Q: What does r2SCAN+rVV10 give for Pd2Se3Cl (P-1)?
A: The volume is 22 Å^3/atom.

Q: What does r²SCAN give for the copper chromium oxide Cu<sub>2</sub>CrO<sub>5</sub> (No. 15)?
A: The volume is 11 Å^3/atom.

Task: estimate the HSE result for the europium chromium oxide EuCrO<sub>2</sub> (No. 123).
Answer: volume 14 Å^3/atom

Q: What does r²SCAN give for FeNiAl<sub>2</sub> intermetallic (No. 225)?
A: The volume is 12 Å^3/atom.

Q: What does r2SCAN+rVV10 give for ClHN (No. 2)?
A: The volume is 16 Å^3/atom.

Q: What does r²SCAN give for the gadolinium cobalt boride GdCoB<sub>2</sub> (No. 62)?
A: The volume is 12 Å^3/atom.

Task: estimate the r²SCAN result for the potassium ruthenium oxide K<sub>2</sub>RuO<sub>4</sub> (No. 62).
Answer: volume 18 Å^3/atom

Task: estimate the r2SCAN+rVV10 result for F<sub>2</sub>OTc (No. 9).
Answer: volume 12 Å^3/atom

Task: estimate the HSE result for the copper magnesium aluminum sulfide CuMg<sub>3</sub>AlS<sub>5</sub> (No. 156).
Answer: volume 18 Å^3/atom

Task: estimate the vdW-DF-cx result for AsTe (No. 11).
Answer: volume 26 Å^3/atom

Q: What does r2SCAN+rVV10 give for FeTcI6 (Pm)?
A: The volume is 37 Å^3/atom.

Task: estimate the r²SCAN result for GaLiS<sub>4</sub>Si (No. 82).
Answer: volume 21 Å^3/atom

Task: estimate the r2SCAN+U result for Cd4ZnFe2O7 (C2/m).
Answer: volume 12 Å^3/atom

Task: estimate the r²SCAN result for BBe<sub>6</sub>C<sub>2</sub>Ni (No. 139) (treated as non-magnetic).
Answer: volume 7 Å^3/atom

Task: estimate the r²SCAN result for the nickel palladium platinum germanide NiPdPtGe (No. 69).
Answer: volume 14 Å^3/atom

Q: What does r2SCAN+U give for the cesium chromium fluoride CsCrF<sub>4</sub> (No. 189)?
A: The volume is 17 Å^3/atom.
Experiment gives it a volume of 17.28 Å³/atom (293 K, diffraction).

Q: What does GGA-PBE give for the strontium palladium gold antimonide SrPd<sub>2</sub>AuSb (No. 129)?
A: The volume is 23 Å^3/atom.

Task: estimate the GGA-PBE result for ThRhBi intermetallic (No. 216).
Answer: volume 26 Å^3/atom

Task: estimate the r²SCAN result for β-AsLiSe<sub>2</sub>.
Answer: volume 23 Å^3/atom
In experiments on AsLiSe2 (Cc), the volume is 21.74 Å³/atom (100 K, diffraction).

Task: estimate the GGA-PBE result for ordered Sr<sub>0.5</sub>Ca<sub>0.5</sub>CuO<sub>2</sub> (No. 121).
Answer: volume 13 Å^3/atom

Q: What does r2SCAN+rVV10 give for the cesium copper chloride CsCuCl<sub>3</sub> (No. 139)?
A: The volume is 25 Å^3/atom.
As measured, CsCuCl3 (P6122) has a volume of 26.94 Å³/atom (diffraction).

Task: estimate the r²SCAN result for Gd2PtBi (Pm-3m).
Answer: volume 25 Å^3/atom

Q: What does r²SCAN give for the iron iridium boride Fe<sub>4</sub>Ir<sub>4</sub>B (No. 123)?
A: The volume is 13 Å^3/atom.

Task: estimate the r2SCAN+rVV10 result for Cl<sub>4</sub>Te<sub>3</sub>Zr<sub>2</sub> (No. 8).
Answer: volume 28 Å^3/atom